With TPSS, we obtain for a carbon-on-boron substitution (C(B)) (site 3 of 3) in B3 V2 (Cmcm, orthorhombic) (x_C = 16.7%) a near-Fermi-level density of states (DOS, window half-width ≈ 0.4 eV) of 0.459 states/eV per atom.
Calculations on Au1 Pt4 Zn1 (Pm, monoclinic) with DFT-PBE yield a near-Fermi-level density of states (DOS, window half-width ≈ 0.4 eV) of 0.722 states/eV per atom.
With rev-vdW-DF2, we obtain for C2 Nb1 Sc1 (R-3m, rhombohedral) (-0.5% in-plane biaxial strain, (0001)-oriented (pseudocubic {111})) a near-Fermi-level density of states (DOS, window half-width ≈ 0.4 eV) of 0.176 states/eV per atom.
With DFT-PBEsol, we obtain for Hf1 O8 Ti1 V2 (Immm, orthorhombic) a near-Fermi-level density of states (DOS, window half-width ≈ 0.4 eV) of 0.438 states/eV per atom, a spin polarization around the Fermi energy of 95.01 %, a maximum local spin moment of 0.961 Bohr magnetons and a formation energy referenced to the Cmmm phases of TiVO4 and HfVO4 of 5.074 meV atom⁻¹.
With rSCAN, we obtain for a sheet of Ge2S2TeSe a near-Fermi-level density of states (DOS, window half-width ≈ 0.4 eV) of 0.259 states/eV per atom.
Calculations on C1 Mo1 W1 (P21212, orthorhombic) with DFT-PBE yield a near-Fermi-level density of states (DOS, window half-width ≈ 0.4 eV) of 0.524 states/eV per atom.
Calculations on Li2In2TaNb3N8 (C222) with DFT-r2SCAN (remark: doubtful: the average over energy may be far from the value at the Fermi level itself, and can even change the other way) yield a near-Fermi-level density of states (DOS, window half-width ≈ 0.4 eV) of 0.249 states/eV per atom.
Calculations on a boron-on-carbon substitution (BC) (site 3 of 4) in C2 Ge3 (Cm, monoclinic) (x_B = 25%) with PBE+D3(BJ) yield a near-Fermi-level density of states (DOS, window half-width ≈ 0.4 eV) of 0.124 states/eV per atom.
Calculations on C1 In1 Ti1 Zr1 (P-6m2, hexagonal) with PBEsol+SOC yield a near-Fermi-level density of states (DOS, window half-width ≈ 0.4 eV) of 0.359 states/eV per atom.
Calculations on the neutral copper interstitial (Cu(i)) in C2 Ge2 Si3 Ta1 (Pm, monoclinic) (32-site supercell) with DFT-PBEsol yield a near-Fermi-level density of states (DOS, window half-width ≈ 0.4 eV) of 0.234 states/eV per atom.
Calculations on C15 Laves phase BaPd2 (Fd-3m, cubic) with DFT (LDA) yield a near-Fermi-level density of states (DOS, window half-width ≈ 0.4 eV) of 0.319 states/eV per atom.
With PBE+D3, we obtain for Al1 As1 Ga1 N1 (P3m1, trigonal) a near-Fermi-level density of states (DOS, window half-width ≈ 0.4 eV) of 0.108 states/eV per atom.
With DFT (LDA), we obtain for La substituting for Hf in HfWO4 (P4/mmm) (1 in 4) a near-Fermi-level density of states (DOS, window half-width ≈ 0.4 eV) of 0.515 states/eV per atom.
With PBE+D3, we obtain for Al3 In3 N4 P2 (P3m1, trigonal) a near-Fermi-level density of states (DOS, window half-width ≈ 0.4 eV) of 0.089 states/eV per atom.
With DFT-PBEsol, we obtain for Ge3 Si5 W4 (Cm, monoclinic) a near-Fermi-level density of states (DOS, window half-width ≈ 0.4 eV) of 0.178 states/eV per atom.
With DFT-PBEsol, we obtain for a zirconium-on-titanium substitution (ZrTi) (site 3 of 3) in Al9 Nb3 Ti4 (P4/mmm, tetragonal) (1 of 8 replaced) a near-Fermi-level density of states (DOS, window half-width ≈ 0.4 eV) of 0.631 states/eV per atom.
With DFT-PBE, we obtain for B8 Cr1 W1 (C2/m, monoclinic) a near-Fermi-level density of states (DOS, window half-width ≈ 0.4 eV) of 0.134 states/eV per atom.
Calculations on an arsenic-on-sulfur substitution (AsS) (site 3 of 3) in Mo1 S3 Se1 Ti1 (P3m1, trigonal) (1 of 12 replaced) with DFT (LDA) yield a near-Fermi-level density of states (DOS, window half-width ≈ 0.4 eV) of 0.363 states/eV per atom.
Calculations on the neutral palladium self-interstitial (Pd(i)) in L12 PdAu3 (32-site supercell) with DFT-PBE yield a near-Fermi-level density of states (DOS, window half-width ≈ 0.4 eV) of 0.404 states/eV per atom.
Calculations on a neutral tellurium vacancy (VTe) (site 1 of 6) in Ba1 Te6 Zr1 (Amm2, orthorhombic) (32-site supercell) with PBE+D3(BJ) yield a near-Fermi-level density of states (DOS, window half-width ≈ 0.4 eV) of 0.386 states/eV per atom.
With DFT-PBE, we obtain for an oxygen-on-nitrogen substitution (ON) (site 3 of 3) in Hf1 N4 Zr3 (Pmmm, orthorhombic) (1 of 16 replaced) a near-Fermi-level density of states (DOS, window half-width ≈ 0.4 eV) of 0.322 states/eV per atom.
With DFT (LDA), we obtain for a silicon-on-carbon substitution (SiC) (site 1 of 2) in C2 Zr3 (R3m, rhombohedral) (x_Si = 25%) (remark: doubtful: the average over energy may be far from the value at the Fermi level itself, and can even change the other way) a near-Fermi-level density of states (DOS, window half-width ≈ 0.4 eV) of 0.627 states/eV per atom.
Calculations on Ba (Im-3m) with DFT-PBE yield a near-Fermi-level density of states (DOS, window half-width ≈ 0.4 eV) of 1.493 states/eV per atom, a shear modulus (VRH average) of 5.71 GPa, an aggregate Young's modulus Y (VRH) of 14.09 GPa, an elastic modulus C11 of 11.85 GPa, an elastic modulus C12 of 7.27 GPa and an elastic modulus C44 of 10.35 GPa. In the lab, it shows a shear modulus of 4.9 GPa (bcc), a Young's modulus of 12.8 GPa (bcc, 300 K, annealed), a C11 of 12.6 GPa (single crystal), a C12 of 8 GPa (single crystal) and a C44 of 9.5 GPa (300 K, inelastic neutron scattering).
With DFT-r2SCAN, we obtain for Hf3 N7 Zr4 (P-1, triclinic) a near-Fermi-level density of states (DOS, window half-width ≈ 0.4 eV) of 0.311 states/eV per atom.
With DFT-PBE, we obtain for a carbon-on-nitrogen substitution (CN) (next to 2 Hf and 4 Sc) in Hf1 N4 Sc3 (Pm-3m, cubic) (1 of 16 replaced) a near-Fermi-level density of states (DOS, window half-width ≈ 0.4 eV) of 0.135 states/eV per atom.
With MS2, we obtain for antifluorite Ir2P a near-Fermi-level density of states (DOS, window half-width ≈ 0.4 eV) of 0.343 states/eV per atom.
Calculations on the neutral carbon interstitial (C(i)) in Ni1 P1 Pd1 (P31m, trigonal) (27-site supercell) with LAK yield a near-Fermi-level density of states (DOS, window half-width ≈ 0.4 eV) of 0.477 states/eV per atom.
Calculations on Ca1 Cu1 O2 (P4/mmm, tetragonal) with PBE+U yield a near-Fermi-level density of states (DOS, window half-width ≈ 0.4 eV) of 0.170 states/eV per atom.
With PBE+D3(BJ), we obtain for an antimony-on-selenium substitution (SbSe) in Nb1 Se2 Ta1 Te2 (P-6m2, hexagonal) (1 of 8 replaced) a near-Fermi-level density of states (DOS, window half-width ≈ 0.4 eV) of 0.748 states/eV per atom.
Calculations on AgAl6 (C2/m) with DFT (LDA) yield a near-Fermi-level density of states (DOS, window half-width ≈ 0.4 eV) of 0.394 states/eV per atom.
Calculations on Hf4 N5 Zr1 (I4/mmm, tetragonal) with DFT-PBEsol yield a near-Fermi-level density of states (DOS, window half-width ≈ 0.4 eV) of 0.299 states/eV per atom.
Calculations on a molybdenum-on-tantalum substitution (Mo(Ta)) (site 2 of 2) in C5 Ta4 V1 (R-3m, rhombohedral) (1 of 16 replaced) with r²SCAN+SOC (remark: doubtful: the cells may differ in a second way, such as a distortion that only some of them made, so their differences needn't come from the stated change) yield a near-Fermi-level density of states (DOS, window half-width ≈ 0.4 eV) of 0.333 states/eV per atom.